Calculated properties

Crystal, Space group, Case, Method, Remark, Result, experiment
tetragonal Y₂SiAlC, #123, at the lattice parameters of Y₂GaAlC, WC, -, density of states within about 0.2 eV of the Fermi level 0.506 states/eV per atom, -
Mo2GeSn, R-3m, -, DFT (PBEsol), -, density of states within about 0.2 eV of the Fermi level 0.836 states/eV per atom, -
monoclinic NbSb₄, #15, -, HSE06 hybrid DFT, -, density of states within about 0.2 eV of the Fermi level 0.378 states/eV per atom, -
orthorhombic tin monocarbide (SnC), #44, -, HSE06 hybrid DFT, -, density of states within about 0.2 eV of the Fermi level 0.097 states/eV per atom, -
cubic W₃Ti, #223, -, DFT-LDA, -, density of states within about 0.2 eV of the Fermi level 1.027 states/eV per atom, -
Nb3Rh, Pm-3n, -, mBEEF, -, density of states within about 0.2 eV of the Fermi level 0.654 states/eV per atom, -
trigonal AlB₃P₂As₂, #156, biaxially strained by +1% in the (0001) plane, r2SCAN meta-GGA, -, "density of states within about 0.2 eV of the Fermi level 0.086 states/eV per atom; energy relative to the unstrained cell 2.406 meV/atom; mean in-plane stress, positive in tension 2.678 GPa", -
MoPt2, I4/mmm, -, TPSS, -, density of states within about 0.2 eV of the Fermi level 0.764 states/eV per atom; mean Fermi velocity 2.221 10⁵ m/s, -
tetragonal FeIn, #123, -, DFT (PBEsol), -, density of states within about 0.2 eV of the Fermi level 1.249 states/eV per atom; mean Fermi velocity 3.113 10⁵ m/s; spin polarisation near the Fermi level -68.52 %; largest spin moment on one atom 2.145 μB, -
rhombohedral La₂PtAu, #160, -, HSE06 hybrid DFT, -, density of states within about 0.2 eV of the Fermi level 0.499 states/eV per atom; mean Fermi velocity 4.019 10⁵ m/s, -
cubic elemental iron (Fe), #225, at a pressure of 5 GPa, DFT-LDA, doubtful, density of states within about 0.2 eV of the Fermi level 1.534 states/eV per atom; mean Fermi velocity 3.953 10⁵ m/s; shear modulus (Hill average) 206.9 GPa; Young's modulus (Hill average) 522.4 GPa; elastic constant C11 533.8 GPa; elastic constant C12 283.3 GPa, "Fe (Im-3m) at ambient pressure: Young's modulus = 212 GPa (polycrystal, 293 K, flexural resonance); Fe (α bcc, Im-3m) at ambient pressure: shear modulus = 82 GPa"
tetragonal LaPdZnGe₂, #119, biaxially strained by +1% in the (110) plane, HSE06 hybrid DFT, -, "density of states within about 0.2 eV of the Fermi level 0.188 states/eV per atom; energy relative to the unstrained cell 2.012 meV/atom; mean in-plane stress, positive in tension 1.716 GPa", -
ZrTa, P4/nmm, on the lattice of ZrMo, HSE03, -, density of states within about 0.2 eV of the Fermi level 1.012 states/eV per atom; mean Fermi velocity 4.497 10⁵ m/s, -
monoclinic NbTiGe₂, #10, at the lattice parameters of HfTiGe₂, r2SCAN+SOC, -, density of states within about 0.2 eV of the Fermi level 0.524 states/eV per atom; mean Fermi velocity 4.517 10⁵ m/s, -
orthorhombic Y₄As₃Sb, #65, -, DFT (PBEsol), -, density of states within about 0.2 eV of the Fermi level 0.127 states/eV per atom; shear modulus (Hill average) 48.78 GPa; Young's modulus (Hill average) 121.0 GPa; Poisson's ratio (Hill average) 0.240; longitudinal speed of sound in a polycrystal 4.941 km/s; transverse speed of sound in a polycrystal 2.890 km/s, -
tetragonal HfCu₂Zn, #123, -, DFT-LDA, -, density of states within about 0.2 eV of the Fermi level 0.834 states/eV per atom, -
orthorhombic ZrTi₂O, #65, -, DFT-LDA, -, density of states within about 0.2 eV of the Fermi level 0.619 states/eV per atom; mean Fermi velocity 3.100 10⁵ m/s, -
cubic Ni₂CuAl, #225, -, HSE06 hybrid DFT, -, density of states within about 0.2 eV of the Fermi level 0.430 states/eV per atom; mean Fermi velocity 6.260 10⁵ m/s, -
tetragonal Ir₂CdAl, #123, -, r2SCAN meta-GGA, -, density of states within about 0.2 eV of the Fermi level 0.292 states/eV per atom; mean Fermi velocity 8.026 10⁵ m/s, -
rhombohedral MgCdPd₃Si, #160, -, DFT (PBEsol), -, density of states within about 0.2 eV of the Fermi level 0.209 states/eV per atom; shear modulus (Hill average) 59.22 GPa; Young's modulus (Hill average) 155.9 GPa; elastic constant C11 222.2 GPa; elastic constant C12 95.89 GPa; elastic constant C13 92.39 GPa, -
rhombohedral TiTeH₂, #166, at the lattice parameters of HfTeH₂, TM, -, density of states within about 0.2 eV of the Fermi level 0.178 states/eV per atom, -
tetragonal Y₃FeZn₂, #123, -, HSE06 hybrid DFT, doubtful: the cell isn't fully relaxed, density of states within about 0.2 eV of the Fermi level 0.538 states/eV per atom; spin polarisation near the Fermi level -10.71 %; elastic constant C11 53.26 GPa; elastic constant C12 79.64 GPa; elastic constant C13 56.45 GPa; elastic constant C33 81.75 GPa, -
orthorhombic Cu₂PbSe₂Te, #44, -, r2SCAN-L, -, density of states within about 0.2 eV of the Fermi level 0.654 states/eV per atom, -
trigonal Zr₃S₄Te₂, #164, biaxially strained by -0.5% in the (0001) plane, r2SCAN-L, -, density of states within about 0.2 eV of the Fermi level 0.231 states/eV per atom, -